formula & symmetry & system & functional & remark & work function [eV] & measured \\
\hline
WGeSi & I4mm & (100) facet, 4.9 Å thick film & DFT (PBE) & - & 4.78 & - \\
C (carbon) & R-3m & 2D form, 5-layer slab & vdW-DF-cx & - & 4.48 & C (P63/mmc): work function = 4.8 eV (film, 7 layers, Kelvin probe force microscopy in ultra-high vacuum) \\
BaSi (barium monosilicide) & - & (001) thin film, thickness ≈ 10 Å & DFT (PBEsol) & - & 2.56 & - \\
hcp palladium & - & (10-10) facet, 7.1 Å thick film & r2SCAN meta-GGA & - & 5.24 & Pd (Fm-3m): work function = 5.12 eV (given as chemical potential of solid metal) \\
delta′-dititanium nitride & - & (110) facet, 4.4 Å thick film & DFT (PBE) & - & 3.15 & - \\
TaSiC2 & P6_3mc & (10-10) facet, 13.9 Å thick film & vdW-DF-cx & - & 4.66 & - \\
AlSb & Cmcm & (100) surface, 10.9 Å film & DFT (PBEsol) & - & 4.50 & AlSb (zincblende, F-43m): work function = 4.86 eV \\
Ta3CN2 & Amm2 & (010) facet, 18.3 Å thick film & DFT (PBEsol) & - & 4.48 & - \\
Pt2SnSi & Pmn2_1 & (100) facet, 3.6 Å thick film & DFT (PBEsol) & - & 4.35 & - \\
Ba2Bi2O2Se3 & C2/m & (010) facet, 6.2 Å thick film & DFT (PBEsol) & - & 3.94 & - \\
Co (cobalt metal) & Fd-3m & (001) facet, 4.3 Å thick film & DFT (PBEsol) & - & 3.28 & Co (phase not stated): work function = 5 eV (typical literature value) \\
TaMoS4 & - & antimony atom occupying a molybdenum lattice site in a sheet, 25% Sb doping & DFT (PBE) & - & 5.80 & - \\
MoB4 (molybdenum tetraboride) & Immm & (110) facet, 10.1 Å thick film & r2SCAN meta-GGA & - & 5.10 & - \\
PtCu2 & P2_1/m & (010) facet, 6.8 Å thick film & DFT (PBEsol) & - & 4.73 & - \\
FeB-type zirconium monogermanide & - & (100) facet, 14.2 Å thick film & DFT (PBE) & - & 2.78 & - \\
CuAuSn & I4/mmm & (001) facet, 6.5 Å thick film & DFT (PBEsol) & - & 4.45 & - \\
Ni2GeSi & P21/m & (010) surface, 5.0 Å film & DFT (PBEsol) & - & 4.62 & - \\
MgMnMo2N4 & P-3m1 & (11-20) facet, 7.1 Å thick film & DFT (PBEsol) & - & 4.10 & - \\
Ti2Mo2CN & Imm2 & (100) facet, 4.2 Å thick film & r2SCAN meta-GGA & - & 3.77 & - \\
CrFeNiCu & P4mm & (110) surface, 5.2 Å film & DFT (PBE) & doubtful & 4.47 & - \\
Pt2GeSi & Pmn2_1 & (100) facet, 7.3 Å thick film & DFT (PBEsol) & - & 4.86 & - \\
Pb2SnSe3 & Immm & (100) surface, 10.7 Å film & DFT (PBEsol) & doubtful & 4.18 & - \\
MnS2 (manganese disulphide) & Fd-3m & (001) facet, 7.0 Å thick film & DFT (PBEsol) & - & 5.46 & - \\
Mn3Pt & P6_3/mmc & (0001) facet, 7.9 Å thick film & r2SCAN meta-GGA & doubtful & 5.31 & - \\
B2 ScRh & Pm-3m & (110) surface, 6.8 Å film & HSE06 hybrid DFT & doubtful & 3.84 & - \\
CdCl2-type cobaltous chloride & R-3m & 2D form, 4-layer slab & DFT-LDA & - & 5.82 & - \\
WGe2 (tungsten digermanide) & I4/mmm & (001) facet, 16.4 Å thick film & r2SCAN meta-GGA & - & 4.60 & - \\
NiSi (nickel monosilicide) & - & (100) thin film, thickness ≈ 8 Å, Al substituted for the outermost Si & DFT-LDA & - & 4.33 & - \\
NiMg & Pm-3m & (110) facet, 8.5 Å thick film & DFT-LDA & - & 3.76 & - \\
Li2RhPtGa4 & R-3m & (10-10) facet, 5.0 Å thick film & DFT (PBE) & - & 3.87 & - \\
AgInSn & Amm2 & (010) facet, 8.7 Å thick film & PBE+D3 & - & 4.13 & - \\
Nb2W2Mo & C2/m & (100) facet, 13.2 Å thick film & DFT (PBE) & - & 4.20 & - \\